DFT results

formula	symmetry	system	experiment	functional	remark	top optical phonon [cm-1]
Hg5Se4Te	R3m	uniaxial [0001] strain of +2.4%	-	SevenNet-0 (machine-learned potential)	without LO-TO splitting	155
PbCd2SeTe2	Cm	-	-	PET-OMAD-S (machine-learned potential)	without LO-TO splitting	182
LuAuO2	P6_3/mmc	-	-	r2SCAN	without LO-TO splitting	692
VClBr3	Pmn2_1	pressurized to 3 GPa	-	r2SCAN+D3(BJ)	without LO-TO splitting	479
ScCuZnAl	F-43m	-	-	PBEsol	without LO-TO splitting	270
NbZr2CN2	Imm2	-	-	PBEsol	without LO-TO splitting	632
half-Heusler ZrRuTe	-	uniaxial [111] strain of +2.4%	-	PET-OMat-S (machine-learned potential)	without LO-TO splitting	203
AuCuGa2O4	P-6m2	fixed AgCuGa2O4 cell	-	PBEsol	without LO-TO splitting	724
TaNb2Co2Mo	Cmmm	fixed TaNb2W2Mo cell	-	PBEsol	without LO-TO splitting	184
Nb3Ge5As	C2	-	-	r2SCAN	without LO-TO splitting	261
Be2CdZn3Te6	P3m1	-	-	r2SCAN	without LO-TO splitting	479
rock-salt InN	Fm-3m	+0.5% uniaxial strain along [111]	InN (F-43m): highest zone-centre phonon = 457 cm⁻¹ (film, Raman scattering)	LDA	without LO-TO splitting	288
BiIn2SbTe6	Pm	+3% biaxial strain parallel to (001), zero out-of-plane strain	-	rVV10	without LO-TO splitting	134
NaLi2Zr3Rh3Sn3	Imm2	-	-	PET-MAD-S 1.6+D3(BJ) (machine-learned potential)	without LO-TO splitting	375
Ba3ZnO	Pm-3m	fixed Ca3ZnO cell	-	r2SCAN	without LO-TO splitting	368
CaPb2TeO6	C2/m	-	-	r2SCAN	without LO-TO splitting	725